At the PBE+D3 level, CoF2 (P42/mnm) (remark: D3 may have made this false) shows a calculated smallest direct band-gap energy E_g,dir of 0.63 eV.
At the optB88-vdW level, γ-TiAl (P4/mmm) shows a cell parameter a of 2.813 Å and a length of lattice vector c of 4.075 Å. Experiment gives TiAl (tetragonal P4/mmm) a = 2.831, c = 4.067 Å (phase in multiphase Ta-doped Ti-Al alloy, XRD Rietveld refinement).
At the HSE06 hybrid DFT level, ReCl3 (R-3m, #166) (remark: it relaxed far from the starting structure) shows a cell volume per atom of 31 Å3/atom. In experiments on it, the volume is 26.13 Å³/atom (diffraction).
At the r2SCANh level, BeSO4 (I-4) shows a formation energy per atom of -2.0 eV/atom. In the lab, it shows a formation enthalpy of -1205.2 kJ/mol (298 K).